Calculated properties

[vdW-DF2] TiSnSe₄, two-dimensional crystal, with the lattice vectors of HfSnSe₄: vacuum work function = 6.2 eV
[GGA-PBEsol] monoclinic ordered Si₂.₅Ge₀.₅N₄ (Pm), ε_[100] = +3%, uniaxial: unit-cell parameter a = 7.927 Å, length of lattice vector b = 2.939 Å, lattice parameter c = 7.712 Å, volumetric mass density = 3.501 g/cm3, average nearest-neighbor distance = 1.752 Å, shortest N nearest-neighbour distance = 1.723 Å
[GGA-PBE] SnGeO4 (P2/c) (remark: doubtful): hole effective mass (harmonic mean over directions) = 2.132 m₀
[LAK] tetragonal In₂ScAlN₄ (I4̄) (remark: doubtful): hole effective mass (harmonic mean over directions) = 3.774 m₀
[EAM (force field)] rhombohedral TaMo (R3̄m), biaxially strained by +4.5% in the (0001) plane: volume per atom = 18 Å^3/atom
[WC] rhombohedral ordered Ge₀.₂Si₀.₈C (R3m) (remark: doubtful: it includes the strain energy of another functional's geometry): ΔHf = -0.1 eV atom⁻¹
[r²SCAN] cubic Se (elemental selenium) (Pm3̄m), P = 1 GPa: volume per atom = 22 Å^3/atom; vs measured: Se (P21/c) at ambient pressure: volume 29.81 Å³/atom (299 K, diffraction)
[SevenNet-l3i5 (machine-learned potential)] rhombohedral tetraaluminium tricarbide (R3̄m), biaxially strained by +2.4% in the (112̄0) plane (remark: without LO-TO splitting): maximum zone-center phonon frequency (no LO-TO splitting) = 770 cm-1; vs measured: unstrained Al4C3 (R-3m): highest zone-centre phonon 864.4 cm⁻¹ (powder, Raman)
[LDA] orthorhombic ordered Mg₀.₅Cd₀.₅F₂ (Cmmm), (010) plane strained biaxially by +3%, remaining dimensions unchanged: elastic strain energy = 18.69 meV per atom, average in-plane stress (σxx + σyy)/2 (tensile > 0) = 7.255 GPa
[GGA-PBEsol] NiWO4 (P2/c), -1.2% uniaxial strain along [001]: magnetic moment = 0.3 μB/atom
[GGA-PBE] monoclinic Ta₃VO₁₀ (Pm), biaxially strained by +0.8% in the (001) plane (remark: doubtful): conduction-band effective mass = 2.86 m₀
[SevenNet-0 (machine-learned potential)] tetragonal CrVO₄ (chromium(III) vanadate) (I4₁md), applied [100]–[001] shear of +2.25%: elastic strain energy = -0.504 meV per atom, shear component of the stress tensor = 0.869 GPa
[GGA-PBEsol] Zn2SSe (P3m1), +2% biaxial strain in the (0001) plane, other dimensions held: conduction-band effective mass = 0.12 m₀
[AM05] alpha-quartz silicon(IV) oxide (P3₂21), ε_[0001] = +1%, uniaxial: elastic strain energy = 0.410 meV per atom, σ (uniaxial, tension positive) = 1.073 GPa
[MACE-MPA-0 (machine-learned potential)] orthorhombic Cu₃Mn (Pmmm) (remark: not the ground state): arithmetic mean of the Voigt and Reuss shear moduli = 46.29 GPa, Young's modulus E in the Hill approximation = 123.7 GPa, Poisson's ratio (Voigt–Reuss–Hill average) = 0.336, aggregate compressional wave velocity VP = 4.813 km s⁻¹, transverse sound velocity vt of the polycrystalline aggregate = 2.393 km s⁻¹, θD^el = 343.5 K
[GGA-PBE] Mo₃SSe₅, two-dimensional crystal (remark: doubtful): CBM depth below vacuum = 4.7 eV
[GGA-PBE] CsGe3P3 (Pmc21): hole effective mass (harmonic mean over directions) = 0.934 m₀
[GGA-PBE] tetragonal HfZr₂TiO₈ (P4̄2m), (001) plane strained biaxially by +1.5%, remaining dimensions unchanged (remark: doubtful): hole effective mass (harmonic mean over directions) = 2.507 m₀
[GGA-PBE] hcp Sr (P63/mmc): volume per atom = 55 Å^3/atom; vs measured: Sr (Fm-3m): volume 56.32 Å³/atom (diffraction)
[PBE0@PBE] orthorhombic SnWO₅ (Pmn2₁): calculated Eg = 3.2 eV
[PBE+D3(BJ)] SbVSe4 (P-6m2), -2% biaxial strain in the (0001) plane: out-of-plane strain ε⊥ for the (0001) orientation = 1.220 %
[r²SCAN+rVV10] trigonal Ge₂ScInS₅ (P3m1): elastic constant C44 = 8.00 GPa, Poisson's ratio (Voigt–Reuss–Hill average) = 0.315
[GGA-PBEsol] rock salt caesium chloride (Fm3̄m): volume per atom = 41 Å^3/atom; vs measured: volume 43.24 Å³/atom (diffraction)
[GGA-PBEsol] Zn3AlPAs2 (P-6m2): electronic density of states near the Fermi level (within about 0.2 eV) = 0.348 states/eV per atom